{"compound": "ferroelectric LiNbO3", "space_group": "R3c", "system": "(11-20) surface, 7.7 Å film", "method": "HSE06@PBE", "computed minimum direct energy gap [eV]": 4.867, "lab value": "bulk LiNbO3 (R3c): smallest direct gap 4.12 eV (optical absorption)"}
{"compound": "ScAlN2", "space_group": "R-3m", "system": "neutral N interstitial, 32-atom cell, from the pure elements", "method": "PET-MAD-S 1.6 (machine-learned potential)", "E_f [eV]": 3.41}
{"compound": "ZrN (zirconium(III) nitride)", "space_group": "Cmcm, orthorhombic", "system": "C_N defect, biaxial ε∥ = -1.5% on (11-20), 25% C", "method": "GGA-PBEsol", "density of states within about 0.4 eV of the Fermi energy [states/eV per atom]": 0.261}
{"compound": "In4AlAs5", "space_group": "Cm", "system": "(010) surface, 6.5 Å film", "method": "PET-OMat-S (machine-learned potential)", "surface energy γ [J/m2]": 0.51}
{"compound": "La2YScO6", "space_group": "Cm, monoclinic", "method": "LDA", "average distance from Y to its 7 nearest neighbors [Å]": 2.356, "average distance from Sc to its 7 nearest neighbors [Å]": 2.309}
{"compound": "ScAlIn2O6", "space_group": "R3", "method": "GGA-PBE", "remark": "doubtful: it includes the strain energy of another functional's geometry", "formation energy from the elements [eV atom⁻¹]": -2.33}
{"compound": "high quartz (silicon(IV) oxide)", "method": "GGA-PBEsol", "cell volume per atom [Å³ per atom]": 13.8, "lab value": "volume 13.23 Å³/atom (diffraction)"}
{"compound": "ordered Cd0.5Hg0.5Se0.5Te0.5(11-20) slab", "space_group": "P3m1, trigonal", "system": "6.8-Å-thick slab", "method": "HSEsol", "electron affinity (EA) [eV]": 3.93}
{"compound": "chalcopyrite cadmium tin diarsenide(110) slab", "system": "8.6-Å-thick slab", "method": "PBE+D3", "remark": "doubtful: it includes the strain energy of another functional's geometry", "surface energy γ [J/m2]": 0.64}
{"compound": "SnGe2", "space_group": "P3m1", "system": "neutral Sn vacancy (site 1 of 2), 24-atom cell, Sn-rich", "method": "GGA-PBEsol", "E_f [eV]": 2.35}
{"compound": "FeTi2S2Se2(001) slab", "space_group": "C2/m, monoclinic", "system": "10.5-Å-thick slab", "method": "GGA-PBE", "remark": "doubtful", "WF [eV]": 4.79}
{"compound": "MgAu2PbSn2(11-20) slab", "space_group": "R3m, rhombohedral", "system": "6.9-Å-thick slab", "method": "r²SCAN", "WF [eV]": 4.14}